Computed values

rock-salt TaC [Fm-3m], Fe substituting for Ta, 1 in 16; GGA-PBEsol (remark: doubtful); total spin moment per cell: 2.562 Bohr magnetons
YPt2Al3 [P-3m1], Sn substituting for Al, substituted fraction x = 1/27; optB88-vdW; electronic DOS in a window of about ±0.4 eV centered on the Fermi energy: 0.380 states/eV per atom
RbPd2F5 [Imma], neutral Pd vacancy (4-fold site), 32-atom cell; HSE; electronic DOS in a window of about ±0.4 eV centered on the Fermi energy: 0.051 states/eV per atom
(100) Pd2AuIn2 surface [P4/mbm], 11.1 Å thin film; r²SCAN; mean distance to the closest neighbouring atom: 2.748 angstrom; distance between the top and bottom atomic planes of the slab: 9.789 angstrom; shortest interatomic distance: 2.709 angstrom
SrAl2O4 [Ama2], N substituting for O (site 1 of 3), N doping level: 12.5%; HSE; calculated largest eigenvalue gap in the neighborhood of the Fermi level: 2.507 eV; calculated highest occupied to lowest unoccupied eigenvalue gap: 2.507 eV; total spin moment per cell: 1 Bohr magnetons; maximum spin magnetic moment on a single atom: 0.627 Bohr magnetons; vs observed: undoped SrAl2O4 (P21): band gap = 6.5 eV
WSSe [P-6m2], Bi substituting for Se, 12.5% Bi; r2SCAN+D3(BJ); a-axis lattice constant: 3.232 angstrom; lattice parameter c: 13.04 angstrom; avg. dopant–NN distance (3 neighbors): 2.861 angstrom; relative change in mean atomic volume: 2.412 %
Nb4VGa3 [I4/mcm], (101) surface, 8.9 Å film; BEEF-vdW; work function φ: 4.2 eV
Pt5Cu [Cmmm]; GGA-PBEsol; electronic DOS in a window of about ±0.2 eV centered on the Fermi energy: 1.036 states/eV per atom